First-principles data

Hf<sub>6</sub>VSiC<sub>4</sub> (space group P-6m2), with the lattice vectors of Ti<sub>6</sub>VSiC<sub>4</sub> by DFT (PBEsol) -> net spin moment 0.06 μ_B/atom
YSc2N3 (space group Immm), +1% uniaxial strain along [100], other dimensions held by HSEsol -> calculated electronic band gap 0.85 eV
InGaAlAs<sub>3</sub> (space group P3m1) by PBE0 -> calculated electronic band gap 1.55 eV
B<sub>3</sub>P<sub>2</sub>As (space group Cm) by GFN1-xTB (tight binding) -> frequency of the lowest Γ-point optical mode (negative values denote imaginary frequencies) 137.4 cm-1
ZrWMo2N4 (space group P-3m1) by PET-OMat-S (machine-learned potential) -> mean atomic volume 10.6 Å^3/atom
double perovskite Ba<sub>2</sub>LaIrO<sub>6</sub> (space group R-3), +2.4% biaxial strain parallel to (0001), zero out-of-plane strain by rSCAN -> net spin moment 0.20 μ_B/atom
MnCuCd<sub>2</sub> (space group P4/mmm), +2.4% isotropic strain within the (001) plane by MACE-MPA-0 (machine-learned potential) -> E<sub>strain</sub> 3.083 meV/atom, avg. in-plane stress (+ = tension) 1.053 GPa
InS (space group P-6m2), on the lattice of InSe by PET-MAD-S 1.6+D3(BJ) (machine-learned potential) (remark: without LO-TO splitting) -> highest optical phonon frequency at Γ 270 cm-1; vs experiment: unstrained InS (Pnnm): highest zone-centre phonon 317.6 cm⁻¹ (single crystal, 300 K, Raman scattering)